Within r2SCAN+rVV10, silver manganese fluoride (AgMnF3) (Pnma) is found to have a computed band gap of 0.9 eV.
As measured, Ba2YInSe5 (Cmc21) has a band gap of 2.31 eV (powder, diffuse reflectance). barium yttrium indium selenide (Ba2YInSe5) (Cmc21) was studied in HSE06 hybrid DFT, where its computed band gap equals 2.0 eV.
NpNiSi (Pnma) was studied in r2SCAN meta-GGA, where its computed band gap equals 0.0 eV.
yttrium bismuth oxide (YBiO4) (Fddd) (spin-unpolarized) was studied in r2SCAN+rVV10, where its computed band gap equals 0.7 eV.